Computed values

Within MACE-MPA-0 (machine-learned potential), trigonal LiSbTe₂ (space group #164) (under uniaxial strain of -2% in the [0001] direction) (remark: without LO-TO splitting) is found to have a highest zone-center phonon frequency of 216 cm⁻¹.
Within DFT (PBE), Ag3Cu3SnSb (space group Pmm2) is found to have a volume of 17.4 Å³ per atom.
tetragonal PtNiFe₆ (space group #123) was studied in PET-OMat-S (machine-learned potential) (remark: doubtful: it relaxed to a cell whose proportions differ from the given one's by over 8%), where its lowest optical phonon at the zone centre (negative if imaginary) equals 112.9 cm⁻¹.
Within PET-OMAD-S (machine-learned potential), rhombohedral ordered Ge₁.₅Sn₁.₅N₄ (space group #146) is found to have a formation energy of 0.09 eV per atom.
Within DFT (PBE), rhombohedral SnAg (space group #166) (remark: doubtful) is found to have a mean Fermi velocity of 12.11 10⁵ m/s.
AlB2-type MgB2 (space group P6/mmm) (at 6 GPa) was studied in PW91, where its resistivity times mean free path, ρλ (in the basal plane) equals 8.348 10⁻¹⁶ Ω m² and its resistivity times mean free path, ρλ (along c) equals 10.07 10⁻¹⁶ Ω m².
trigonal Pb₄C₃Ge (space group #156) was studied in rev-vdW-DF2, where its density of states within about 0.2 eV of the Fermi level equals 0.321 states/eV per atom.
Within DFT (PBE), orthorhombic ordered Cd₀.₅Zn₀.₅O (space group #26) is found to have a lattice constant a of 3.429 Å, a lattice constant b of 6.051 Å, a lattice constant c of 5.561 Å, a density of 6.038 g/cm³, a mean distance to the nearest neighbour of 2.051 Å and a shortest distance from O to its first shell of neighbours of 1.987 Å.
Within DFT (PBE), PbGe9 (space group Imm2) (-4.5% uniaxial strain along [100]) is found to have a density of states within about 0.2 eV of the Fermi level of 0.092 states/eV per atom, an energy relative to the unstrained cell of 15.24 meV/atom and a uniaxial stress, positive in tension of -4.351 GPa.
orthorhombic TaY₃O₇ (space group #20) was studied in MACE-MPA-0 (machine-learned potential), where its volume equals 13.7 Å³ per atom. In experiments on it, the volume is 13.17 Å³/atom (diffraction).
monoclinic Sc₃BAlN₅ (space group #8) was studied in DFT (PBE) (remark: doubtful: it includes the strain energy of another functional's geometry), where its formation energy equals -1.32 eV per atom.
Within DFT (PBEsol), monoclinic GaIn₄As₂Sb₃ (space group #8) is found to have a volume of 30.7 Å³ per atom.
Within DFT (PBE), orthorhombic NiMn₃Dy₂ (space group #63) is found to have a formation energy of -0.06 eV per atom.
Within HSE03, Cd5Pb3Te8 (space group Cm) is found to have a calculated smallest direct gap of 1.632 eV.
monoclinic Ti₂LaSbO₆ (space group #8) (at 4 GPa) was studied in SCAN, where its density of states within about 0.2 eV of the Fermi level equals 0.113 states/eV per atom.
cubic SnAgCoMn (space group #216) (under uniaxial strain of -0.8% in the [111] direction) was studied in DFT-LDA, where its net magnetic moment equals 0.97 μB per atom.